Computed values

PW91 run on Pb2TiNbO6 (lead titanium niobium oxide) (P4/mmm), -4.5% uniaxial strain along [110], other dimensions held finished: near-Fermi-level density of states (DOS, window half-width ≈ 0.2 eV) = 0.236 states/eV per atom, uniaxial stress σ (positive in tension) = -13.93 GPa
PET-OMat-S (machine-learned potential) run on Hf2TiC3 (hafnium titanium carbide) (I4/mmm) finished: single-crystal elastic constant C44 = 151.4 GPa
LDA run on Hg6PBi (P-6m2) (remark: doubtful: it relaxed to a cell whose proportions differ from the given one's by over 8%) finished: cell volume per atom = 20.9 Å^3/atom
EAM (force field) run on TiNi15Al4 (P4/mmm), -0.75% biaxial strain in the (110) plane finished: cell volume per atom = 12.0 Å^3/atom
PBE run on VFeNiSi (I-4m2), at 16 GPa finished: net magnetic moment μ = 0.00 μB/atom
PBEsol run on GeSi2N4 (Pm), +1.2% biaxial strain in the (001) plane finished: CBM effective mass = 0.40 m_e
SevenNet-l3i5 (machine-learned potential) run on BaAl2HfO6 (barium aluminum hafnium oxide) (R32) finished: lowest zone-center optical phonon frequency (negative if imaginary) = -242.8 cm^-1
PBE run on Ni3IrGe2Si2 (I4mm), -1% uniaxial strain along [110] finished: length of lattice vector a = 4.630 Å, unit-cell edge length c = 9.814 Å, D_calc = 8.997 g/cm³, avg. NN distance rNN = 2.431 Å, shortest Si–neighbor distance in the first coordination shell = 2.444 Å, d_max from Si to its first coordination shell = 2.466 Å
PBEsol run on GeSi2 (Cm) finished: heat of formation = 0.02 eV/atom
rev-vdW-DF2 run on BiCoS3 (bismuth cobalt sulfide) (P4mm) finished: heat of formation = -0.29 eV/atom
HSE06@PBE run on Ba4Hf3ZrO10S2 (P4mm), +2% biaxial strain in the (001) plane, other dimensions held finished: calculated minimum direct band gap = 3.587 eV
PBE run on Sn2CGe (P3m1) (remark: doubtful: the result may have an error that comes from the set-up or the analysis) finished: average distance from the Sn site to the atoms in its nearest-neighbour shell = 2.419 Å
PBE run on CdZn2S3 (cadmium zinc sulfide) (P3m1), -1.2% biaxial strain in the (0001) plane finished: length of lattice vector a = 3.905 Å, unit-cell edge length c = 9.863 Å, D_calc = 4.327 g/cm³, avg. NN distance rNN = 2.379 Å, shortest S–neighbor distance in the first coordination shell = 2.342 Å, d_max from S to its first coordination shell = 2.547 Å
PBE+U run on InCr2SbO6 (R3) finished: heat of formation = -2.01 eV/atom
SCAN run on Ni4InBi (P-6m2) finished: calculated VBM–CBM gap = 0.00 eV
PBE run on ordered Sn0.5Ge0.5O2 (Pnc2) (remark: doubtful) finished: static εr = 17.0
PBEsol run on GeO2 (Fddd) (remark: doubtful) finished: cell volume per atom = 16.9 Å^3/atom [lab value: GeO2 (P42/mnm): volume 9.22 Å³/atom (diffraction)]
LDA run on CuAu-ordered AgInSe2 (P-4m2), -1.5% biaxial strain in the (110) plane finished: strain energy Es = 1.525 meV per atom, direction-averaged in-plane stress σip (positive for tension) = -0.638 GPa
LDA run on BaMg2Bi2 (P-3m1), +2.4% uniaxial strain along [0001] finished: cell volume per atom = 32.9 Å^3/atom [lab value: unstrained BaMg2Bi2 (P-3m1): volume 33.63 Å³/atom (diffraction)]
PBE+D3(BJ) run on InB5P6 (P-62m) finished: D_calc = 2.907 g/cm³, avg. NN distance rNN = 1.912 Å, length of lattice vector a = 5.839 Å, unit-cell edge length c = 6.862 Å, mean distance d_avg of the 3 nearest atoms from the In site = 2.302 Å
PBEsol run on ordered AlP0.5Sb0.5 (R3m), +3.6% shear strain between [1-100] and [11-20] (remark: doubtful: the gap is so narrow that the bands may be inverted) finished: CBM effective mass = 0.34 m_e
PBEsol run on Ta6O13 (tantalum oxide) (C2/m), +0.8% biaxial strain in the (001) plane finished: cell volume per atom = 13.3 Å^3/atom
r2SCAN run on ZrTi2VSi8 (zirconium titanium vanadium silicide) (Pmm2) finished: cell volume per atom = 14.5 Å^3/atom
PET-OMAD-S (machine-learned potential) run on tetragonal HfO2, +1.5% biaxial strain in the (001) plane finished: strain energy Es = 8.418 meV per atom, direction-averaged in-plane stress σip (positive for tension) = 8.155 GPa
SevenNet-l3i5 (machine-learned potential) run on Al-Nb-Mo-Co compound AlNb2Mo3Co7 (R3m) finished: cell volume per atom = 12.9 Å^3/atom
PBE run on RbAu4In2 (I4/mcm) finished: cell volume per atom = 24.8 Å^3/atom [lab value: volume 23.06 Å³/atom (293 K, diffraction)]
r2SCAN run on In4PAs3 (R3m), +2.4% uniaxial strain along [11-20] finished: cell volume per atom = 28.1 Å^3/atom
PBEsol+D3(BJ) run on NaCuInS3 (sodium copper indium sulfide) (Imm2) (remark: doubtful: it includes the strain energy of another functional's geometry) finished: heat of formation = -0.48 eV/atom
HSE06@PBE run on Tl2ClI (Amm2) finished: calculated VBM–CBM gap = 2.04 eV
MACE-MPA-0 (machine-learned potential) run on ordered Ta0.5Nb0.5Ge (R-3m) finished: lowest zone-center optical phonon frequency (negative if imaginary) = 97.80 cm^-1
PBE run on Sc4GaN5 (R-3m) finished: heat of formation = -1.53 eV/atom
HSE06@PBE run on CsKGe2Br6 (Pm), -2% uniaxial strain along [100] finished: calculated minimum direct band gap = 3.994 eV